Compound	Symmetry	Case	Functional	Remark	Result	measured
NaSr3Be3B3O9F4	R3m	neutral B vacancy, 46-atom cell, from the pure elements	PBEsol	doubtful: the run may have ended in a false, metastable or unconverged electronic or spin state	energy of formation 10.78 eV	-
PbZnS2	P3m1	V(Pb)[0] (4-fold site), 32-site supercell	r²SCAN+rVV10	-	calculated largest eigenvalue gap in the neighborhood of the Fermi level 0.912 eV; calculated energy gap between occupied and unoccupied states 0.000 eV	-
SnZrS3	Pnma	-	HSE06	-	calculated largest eigenvalue gap in the neighborhood of the Fermi level 1.716 eV; calculated energy gap between occupied and unoccupied states 1.716 eV	band gap 1.16 eV (powder, optical measurement)
NaLiTi2Ir2Sn2	P-4m2	-	WC	-	50th-percentile optical transition energy 2.756 eV	-
TiWO3	C2/m	(100)-oriented surface, d_slab = 5.2 Å	PBEsol	-	surface formation energy 1.32 J/m²	-
ordered PbS0.5Se0.5	I41/amd	(110)-oriented surface, d_slab = 8.5 Å	r2SCAN	-	ionization potential 4.77 eV	-
Pb3Sn2Se5	-	(010) film, about 9 Å thick ({100} on the underlying cubic axes), with Zn for the outermost Sn	r2SCAN	-	calculated min. direct gap 0.574 eV	-
Ta3Ti2VC6	P-1	neutral H interstitial, 24-atom cell	HSE06	-	density of states within about 0.4 eV of the Fermi energy 0.249 states/eV per atom	-